First-principles data

Formula & Symmetry & System & Method & Remark & Result & experiment \\
\hline
SbB2N3 & C2/m & - & PET-OMat-S (machine-learned potential) & doubtful: it relaxed to a cell whose proportions differ from the given one's by over 8% & volume 14.6 Å^3/atom & - \\
ordered Sn0.25Si0.75 & P-4m2 & cell parameters taken from GeSi3 & r2SCAN & - & calculated minimum direct band gap 0.478 eV & - \\
Ti3InN4 & Pm-3m & - & PBE & - & volume 10.5 Å^3/atom & - \\
TiW3 & C2/m & - & LDA & - & density of states N(E) averaged over approximately EF ± 0.2 eV 0.693 states/eV per atom & - \\
Sr2HfRuO6 & P4/mmm & - & PBEsol & doubtful & E_f -2.60 eV atom⁻¹ & - \\
Ca2ZrPtO6 & C2/m & - & PET-OMat-S (machine-learned potential) & - & lowest optical phonon frequency at Γ (imaginary shown as negative) 79.12 cm^-1 & - \\
AlGaO3 & R3c & - & PBEsol & - & C33 393.2 GPa; C44 109.2 GPa & - \\
ordered Al2P0.5Sb0.5Bi & P3m1 & - & r2SCAN & - & density of states N(E) averaged over approximately EF ± 0.2 eV 0.025 states/eV per atom; Voigt–Reuss–Hill shear modulus 29.66 GPa; Young's modulus (Voigt–Reuss–Hill average) 75.26 GPa; C11 96.05 GPa; C12 36.76 GPa; C13 26.05 GPa & - \\
ordered W0.5Mo0.5N & P3m1 & +0.5% strain applied along the [11-20] axis & PET-OMAD-S (machine-learned potential) & - & volume 11.5 Å^3/atom & - \\
MnSTe & P-6m2 & on the lattice of ReSTe & r2SCAN & - & net magnetic moment μ 0.97 μB per atom & - \\
LaInSb & I41md & - & r2SCAN+rVV10 & - & volume 30.7 Å^3/atom & - \\
BiRuO3 & R3c & +1.5% strain applied along the [0001] axis & r2SCAN+rVV10 & - & density of states N(E) averaged over approximately EF ± 0.2 eV 0.663 states/eV per atom & - \\
ordered MgS0.25Se0.75 & P-6m2 & - & r2SCAN & - & volume 23.7 Å^3/atom & - \\
Cu2InScO4 & P-3m1 & - & WC & - & electron effective mass m* 0.47 m0 & - \\
cubic BaZrO3 & Pm-3m & - & BLYP & - & volume 15.6 Å^3/atom & volume = 14.73 Å³/atom (diffraction) \\
ordered Ga0.5Al0.5P & Cm & 44% unlike-species pairs, Cm ordering & PBEsol & - & volume 20.3 Å^3/atom & - \\
Ta2NbN3 & P-6 & biaxially strained by -2% in the (10-10) plane & LDA & doubtful: the average over energy may be far from the value at the Fermi level itself, and can even change the other way & density of states N(E) averaged over approximately EF ± 0.2 eV 0.109 states/eV per atom & - \\
WSSe & P-6m2 & -1.6% biaxial strain in the (0001) plane & PET-MAD-S 1.6+D3(BJ) (machine-learned potential) & - & strain energy 8.237 meV atom⁻¹; ⟨σ∥⟩ (tension positive) -4.388 GPa & - \\
SiC & P3m1 & - & GFN1-xTB (tight binding) & - & volume 11.8 Å^3/atom & SiC (24-layer polytype, R3m): volume = 10.37 Å³/atom (diffraction) \\
ordered Sn0.5Ge0.5O2 & Cmmm & pressurized to 2.5 GPa & HSE06@PBE & - & calculated energy gap 2.95 eV & - \\
Al3AsSb2 & Imm2 & -3% (001) biaxial strain, out-of-plane dimension fixed & PBE & without LO-TO splitting & top zone-centre optical mode 360 cm^-1 & - \\
Ni11Ge2Se4 & P4mm & biaxially strained by +1.2% in the (001) plane & rev-vdW-DF2 & - & out-of-plane strain normal to (001) -1.197 % & - \\
ReSSe & P-3m1 & - & PBE+D3(BJ) & - & volume 17.9 Å^3/atom & - \\
Ti2WMoSi4 & Pmm2 & - & PBE & - & density of states N(E) averaged over approximately EF ± 0.2 eV 0.424 states/eV per atom & - \\